First-principles data

r²SCAN+U+rVV10 run on Fe2Si4O11 [No. 2] finished: volume = 14 Å³/atom
r²SCAN run on Na4SrLa3Ta2V6O24 [No. 1] finished: volume = 11 Å³/atom
r²SCAN+U+rVV10 run on Fe3O3(OH)3·H2O [No. 19] finished: volume = 8 Å³/atom
r²SCAN+rVV10 run on LaCr2As3 [No. 194] finished: volume = 20 Å³/atom
r²SCAN run on AlF [No. 1] finished: volume = 13 Å³/atom
r²SCAN+rVV10 run on Sc3ZrRu2CuCd [No. 12] finished: volume = 18 Å³/atom
r²SCAN run on ScRu3Ge [No. 129] finished: volume = 16 Å³/atom
r²SCAN run on Ba3Cu3Ge20 [Pm-3n] finished: volume = 23 Å³/atom
r²SCAN run on SrYPd2Bi3 [No. 25] finished: volume = 27 Å³/atom
r²SCAN+U+rVV10 run on NiFe2Cl6 [No. 122] finished: volume = 21 Å³/atom
r²SCAN+rVV10 run on B8 FeO [No. 194] finished: volume = 9 Å³/atom; vs lab value: FeO (R-3m): volume = 10.07 Å³/atom (8 K, diffraction)
r²SCAN run on Li2Pt5Al [No. 71] finished: volume = 14 Å³/atom
r²SCAN run on Hf2Nb2Fe4Ge3Si4 [No. 35] finished: volume = 16 Å³/atom
r²SCAN+rVV10 run on GaTiSbO6 [No. 60] finished: volume = 10 Å³/atom
r²SCAN+rVV10 run on Sn3Se7 [No. 12] finished: volume = 27 Å³/atom
r²SCAN run on Sr3BiO5 [No. 1] finished: volume = 17 Å³/atom
r²SCAN run on Mn2CoAl2Ge [No. 123] finished: volume = 13 Å³/atom
r²SCAN+rVV10 run on Al2BiSb [No. 115] finished: volume = 30 Å³/atom
r²SCAN+rVV10 run on LaYSnSe5 [Pmc21], no spin finished: volume = 25 Å³/atom
r²SCAN run on Mn3MoO6 [No. 148] finished: volume = 11 Å³/atom
r²SCAN run on MgTi2 [No. 139], NM calculation finished: volume = 19 Å³/atom
r²SCAN+rVV10 run on TiVO4(NO3) [Imm2] finished: volume = 13 Å³/atom
r²SCAN run on NbWCo2 [No. 2] finished: volume = 14 Å³/atom
r²SCAN+rVV10 run on CaCr2Te4 [No. 227] finished: volume = 30 Å³/atom
r²SCAN run on Mn3Al5 [No. 122] finished: volume = 14 Å³/atom
r²SCAN run on Sr2Y2Se5 [No. 62] finished: volume = 29 Å³/atom
r²SCAN run on Pd3Cd [No. 194] finished: volume = 16 Å³/atom
r²SCAN+rVV10 run on PtV2Te3 [No. 59] finished: volume = 26 Å³/atom
r²SCAN run on Fe3Al2Si4 [No. 63] finished: volume = 12 Å³/atom; vs lab value: volume = 12.81 Å³/atom (293 K, diffraction)
r²SCAN+U run on FeScTaO5 [No. 14] finished: volume = 12 Å³/atom
r²SCAN+U run on Nb2VO5 [Pca21] finished: volume = 12 Å³/atom
r²SCAN run on Ba3Sc2P4 [No. 58] finished: volume = 32 Å³/atom